Computed values

Compound	Symmetry	System	lab value	Theory	Remark	Result
delafossite AgGaO2	R-3m, #166	Cr incorporated on the Ga sublattice (Cr_Ga), 14.3% Cr	-	GGA-PBEsol	doubtful: two programs disagree under PBEsol	largest spin moment on one atom 2.353 μB
NbO4V	C2/c, #15	-	-	r2SCAN+rVV10	-	largest spin moment on one atom 1.534 μB
Cl6PuRb2	P-3m1, #164	(10-10) facet, 18.8 Å film	-	HSE	-	largest spin moment on one atom 3.910 μB
Co3O6Rb	C2/m, #12	(010) facet, 8.4 Å film	-	GGA-PBEsol	-	largest spin moment on one atom 1.800 μB
Cs2F4V	I4/mmm, #139	(100) facet, 4.2 Å film	-	r2SCAN+D3(BJ)-ATM	not the ground state	largest spin moment on one atom 2.378 μB
O5Ta2	Cmmm, #65	C incorporated on the O sublattice (C_O) (site 1 of 3), 1 in 20	-	r²SCAN	doubtful	largest spin moment on one atom 1.086 μB
hexagonal perovskite Ba5Nb4O15	-	Re incorporated on the Nb sublattice (Re_Nb) (6-fold site), 1 in 4	-	r²SCAN	doubtful	largest spin moment on one atom 1.008 μB
Cs3MnO3	P1	-	-	r²SCAN	-	largest spin moment on one atom 3.170 μB
AcNa2S4Y	P2/m, #10	As incorporated on the S sublattice (As_S) (next to 2 Ac, 3 Na and 1 Y), 1 in 16	-	r2SCAN+D3(BJ)-ATM	doubtful: differences from other cells or methods may come from unequal k-meshes, smearings or other settings	largest spin moment on one atom 0.559 μB
Ba2IrO6Sc	Fm-3m, #225	-	-	HSE	-	largest spin moment on one atom 1.213 μB
H2KO2P	C2/c, #15	neutral H vacancy defect (Vac_H), 24-atom cell	-	r2SCAN+D3(BJ)-ATM	doubtful: the result may have an error that comes from the set-up or the analysis	largest spin moment on one atom 0.131 μB
M-GdNbO4	-	-	-	TM	-	largest spin moment on one atom 6.752 μB
CrPS4	C2/m, #12	-	ordered moment 2.8 μB (for Cr, give or take 0.1, at 3 K, by neutron diffraction, on a powder)	MGGAC	-	largest spin moment on one atom 2.980 μB
O3SiV	C2/c, #15	(001) facet, 5.0 Å film	-	GGA-PBEsol	not the ground state	largest spin moment on one atom 1.613 μB
CoI2O6	P21	-	-	HSE	-	largest spin moment on one atom 2.711 μB
β-Cl3CrRb	C2/m, #12	(100) facet, 6.0 Å film	-	PBEsol+SOC	not the ground state	largest spin moment on one atom 3.633 μB; largest orbital moment on one atom, in size 0.040 μB
F6MgMnRb2	Fm-3m, #225	-	-	r²SCAN	-	largest spin moment on one atom 4.446 μB
O5Rb4Rh	I4, #79	-	-	N12	-	largest spin moment on one atom 1.251 μB
BaGdO3	R-3c	-	-	HISS	-	largest spin moment on one atom 6.798 μB
Br6CsMnSc	P312, #149	-	-	r2SCAN+rVV10	-	largest spin moment on one atom 4.621 μB
CuRhF6	R-3	-	-	r2SCAN-L	-	largest spin moment on one atom 0.884 μB
RbMgCrBr6	-	(11-20) film, about 10 Å thick, with Cl for the outermost Br	-	WC	-	largest spin moment on one atom 2.880 μB
ZnFePO5	P-1	-	-	GGA-PBEsol	-	largest spin moment on one atom 3.513 μB
zircon-type GdO4V	-	-	-	r²SCAN	-	largest spin moment on one atom 6.751 μB
NbSb13Te21	R3	-	-	MVS	-	largest spin moment on one atom 1.470 μB
Br4Cl2MnTl2	I4/mmm, #139	(101) facet, 22.8 Å film	-	r2SCAN+rVV10	-	largest spin moment on one atom 3.095 μB
F6In2MnZn	Fm-3m, #225	-	-	LDA+U	-	largest spin moment on one atom 4.664 μB
CsEuS2	R-3m	(11-20) surface, 4.1 Å film	-	SCAN+rVV10	-	largest spin moment on one atom 6.274 μB
B3KO6Zn	P-1, #2	Bi incorporated on the Zn sublattice (Bi_Zn), 1 in 4	-	GGA-PBEsol	doubtful: two programs disagree under PBEsol	largest spin moment on one atom 0.179 μB
BrCrSe	P3m1, #156	sheet, 2 layers	-	r2SCAN+rVV10	-	largest spin moment on one atom 3.082 μB; orbital moment of the most magnetic element 0.005 μB
CrF6MgRb	P312, #149	(11-20) facet, 7.8 Å film	-	GGA-PBEsol	-	largest spin moment on one atom 2.503 μB
Sr2IrNiO6	I4/m	-	-	r2SCAN+rVV10	-	largest spin moment on one atom 1.774 μB